Calculated properties

Task: estimate the HSE06 hybrid DFT result for cubic YCe3O in Pm-3m (at 0.5 GPa) (remark: without LO-TO splitting).
Answer: maximum zone-center phonon frequency (no LO-TO splitting) 355 1/cm

Task: estimate the r2SCAN meta-GGA result for CdPb5Se3Te3 in P3m1 (remark: without LO-TO splitting).
Answer: maximum zone-center phonon frequency (no LO-TO splitting) 139 1/cm

Task: estimate the DFT (PBEsol) result for rhombohedral ZnCd4Se2Te3 in R3m (on the lattice of Hg4ZnSe2Te3) (remark: without LO-TO splitting).
Answer: maximum zone-center phonon frequency (no LO-TO splitting) 189 1/cm

Q: What does GAM give for tetragonal NiPtSi in P4_2/mmc (remark: without LO-TO splitting)?
A: The maximum zone-center phonon frequency (no LO-TO splitting) is 425 1/cm.

Experimentally, CuI (F-43m) has a highest zone-centre phonon of 133 cm⁻¹ (single crystal, 80 K, Raman).
Q: What does rVV10 give for trigonal copper iodide (CuI) in P-3m1 (remark: without LO-TO splitting)?
A: The maximum zone-center phonon frequency (no LO-TO splitting) is 154 1/cm.

Task: estimate the DFT (PBEsol) result for CdPb5Se6 in C2/m (remark: without LO-TO splitting).
Answer: maximum zone-center phonon frequency (no LO-TO splitting) 149 1/cm

Q: What does r2SCAN meta-GGA give for Ca3PdAs4 in Immm (remark: without LO-TO splitting)?
A: The maximum zone-center phonon frequency (no LO-TO splitting) is 253 1/cm.

Q: What does r2SCAN meta-GGA give for Pd2CuSn4 in R-3m (-1.6% biaxial strain in the (10-10) plane) (remark: without LO-TO splitting)?
A: The maximum zone-center phonon frequency (no LO-TO splitting) is 230 1/cm.

Q: What does DFT-LDA give for cubic In2Mg6N in Fm-3m (remark: without LO-TO splitting)?
A: The maximum zone-center phonon frequency (no LO-TO splitting) is 452 1/cm.

Q: What does EAM (force field) give for ε-iron (remark: without LO-TO splitting)?
A: The maximum zone-center phonon frequency (no LO-TO splitting) is 231 1/cm.

Q: What does r²SCAN+D3(BJ) give for monoclinic Pt2HfS6 in C2/m (remark: without LO-TO splitting)?
A: The maximum zone-center phonon frequency (no LO-TO splitting) is 354 1/cm.

Task: estimate the DFT (PBEsol) result for orthorhombic Al4CuPtSc2 in Amm2 (remark: without LO-TO splitting).
Answer: maximum zone-center phonon frequency (no LO-TO splitting) 391 1/cm

In the lab, BeSe (F-43m) shows a highest zone-centre phonon of 501 cm⁻¹ (film, Raman scattering).
Q: What does CAM-B3LYP give for zinc-blende BeSe in F-43m (-2.4% biaxial strain in the (111) plane) (remark: without LO-TO splitting)?
A: The maximum zone-center phonon frequency (no LO-TO splitting) is 548 1/cm.

Q: What does DFT (PBEsol) give for tetragonal Ti3Si in I4/mmm (on the lattice of Ti3Ge) (remark: without LO-TO splitting)?
A: The maximum zone-center phonon frequency (no LO-TO splitting) is 322 1/cm.

Task: estimate the DFT (PBEsol) result for chalcopyrite copper gallium telluride (+3% uniaxial strain along [110], other dimensions held) (remark: without LO-TO splitting).
Answer: maximum zone-center phonon frequency (no LO-TO splitting) 199 1/cm

Task: estimate the PET-OMAD-S (machine-learned potential) result for trigonal ordered MgS0.5Te0.5 in P3m1 (remark: without LO-TO splitting).
Answer: maximum zone-center phonon frequency (no LO-TO splitting) 338 1/cm

Q: What does SevenNet-l3i5 (machine-learned potential) give for monoclinic PdKRb2Cl5F in Cm (remark: without LO-TO splitting)?
A: The maximum zone-center phonon frequency (no LO-TO splitting) is 412 1/cm.

Q: What does r2SCAN meta-GGA give for rhombohedral Zn4Mg3O7 in R3m (+1% biaxial strain in the (0001) plane) (remark: without LO-TO splitting)?
A: The maximum zone-center phonon frequency (no LO-TO splitting) is 662 1/cm.

Task: estimate the DFT (PBEsol) result for trigonal ordered In0.5Al0.5P in P3m1 (+3% biaxial strain in the (0001) plane) (remark: without LO-TO splitting).
Answer: maximum zone-center phonon frequency (no LO-TO splitting) 401 1/cm

Task: estimate the PET-MAD-S 1.6 (machine-learned potential) result for monoclinic Zn3PbTeSe3 in Pm (remark: without LO-TO splitting).
Answer: maximum zone-center phonon frequency (no LO-TO splitting) 220 1/cm

Q: What does HSE06 hybrid DFT give for L12 Pt3Mn in Pm-3m (remark: without LO-TO splitting)?
A: The maximum zone-center phonon frequency (no LO-TO splitting) is 213 1/cm.

Task: estimate the DFT (PBEsol) result for orthorhombic Ta2AlLuO8 in Cmmm (remark: without LO-TO splitting).
Answer: maximum zone-center phonon frequency (no LO-TO splitting) 821 1/cm

Task: estimate the r2SCAN meta-GGA result for cubic ZnIrBa2O6 in Fm-3m (+1% biaxial strain in the (001) plane) (remark: not the ground state; without LO-TO splitting).
Answer: maximum zone-center phonon frequency (no LO-TO splitting) 727 1/cm

Task: estimate the rVV10 result for Ge3Ga3Sb3SeS2 in P31m (+2% uniaxial strain along [11-20], other dimensions held) (remark: without LO-TO splitting).
Answer: maximum zone-center phonon frequency (no LO-TO splitting) 262 1/cm